Simulation summary

compound	symmetry	system	method	result	lab value
Hf3PAs	Cmcm, no. 63	-	HISS	volume 19.3 Å³/atom	-
Y4PtGa3 intermetallic	Imm2, no. 44	at a pressure of 1.5 GPa	DFT (r2SCAN)	volume 23.0 Å³/atom	-
Ir8Pt	I4/mmm	-	GFN1-xTB (tight binding)	shear modulus (Hill average) 78.26 GPa; Young's modulus (Hill average) 206.7 GPa; elastic constant C11 289.7 GPa; elastic constant C12 142.2 GPa; elastic constant C13 137.5 GPa; elastic constant C33 315.4 GPa	-
Mn2Fe3Ni2	I4mm	-	MACE-MPA-0 (machine-learned potential)	elastic constant C44 131.4 GPa; Poisson's ratio (Hill average) 0.266; longitudinal speed of sound in a polycrystal 5.719 km/s; transverse speed of sound in a polycrystal 3.231 km/s; elastic Debye temperature 477.9 K	-
molybdenum ruthenium silicide (MoRuSi)	P-6m2, no. 187	-	RPA@r2SCAN	formation energy -0.30 eV/atom	-
W	Cccm	-	PET-MAD-S 1.6 (machine-learned potential)	volume 16.3 Å³/atom	W (Im-3m): volume = 15.85 Å³/atom (diffraction)
In5SiS4	I4/m	-	DFT (PBEsol)	volume 21.4 Å³/atom	-
Zr2SnS3Se3	P3m1	-	r2SCAN+rVV10	calculated band gap 0.46 eV	-
NpCuPO	P4/nmm, no. 129	-	hybrid DFT (HSE06)	calculated band gap 0.00 eV	-
Ag2HfTeO6	Fm-3m, no. 225	-	DFT (PBEsol)	volume 12.4 Å³/atom	-
Si3NbC2N2	R3m, no. 160	-	DFT (r2SCAN)	density of states within about 0.2 eV of the Fermi level 0.207 states/eV per atom	-
BaSbTe2F	P4/mmm, no. 123	-	DFT (r2SCAN)	volume 31.6 Å³/atom	-